Formula, Symmetry, Method, Result, measured
Pd3B, P6322, DFT-r2SCAN, volume per atom 13 Å³/atom, Pd3B (Pnma): volume = 12.49 Å³/atom (diffraction)
orthorhombic SrMn₂O₄, Pmmn, r2SCAN+U shifted to the HSE06 gap, "n (E ∥ a, λ = 589 nm) 2.17; refractive index for 589 nm light polarised parallel to the b-axis 1.98; refractive index along the c axis at 589 nm 1.91", -
tetragonal ZrPd₂Au, I4/mmm, DFT-r2SCAN, ρλ product along the least favorable axis 16.9 ×10⁻¹⁶ Ω m², -
rhombohedral Ca₄CdF₁₀, R3̄m, DFT-r2SCAN, conduction-band effective mass 0.93 m_0, -
orthorhombic HfMn₆Ga₆, Imm2, DFT-r2SCAN, stiffness matrix element C44 69.1 GPa; stiffness matrix element C55 62.4 GPa; stiffness matrix element C66 63.7 GPa, -
monoclinic Mg₂Cu₂Zn, C2/c, DFT-r2SCAN, small-sphere absorption in water over the 400–700 nm range 13 μm²/μm³; small-sphere absorption in water over the 700–1350 nm range 2.3 μm²/μm³, -
monoclinic BaYCl₅, C2/c, r2SCAN+rVV10 shifted to the HSE06 gap, long-wavelength index of refraction 1.75; high-frequency dielectric constant 3.06; index of refraction at 589 nm 1.78; birefringence in the long-wavelength limit 0.046; Δn(589 nm) 0.050; Abbe number Vd 39, -
monoclinic Pd₄CuIn, C2/m, DFT-r2SCAN, magnitude of e²qQ/h at the In site 76.1 MHz; highest In NQR frequency 11.7 MHz, -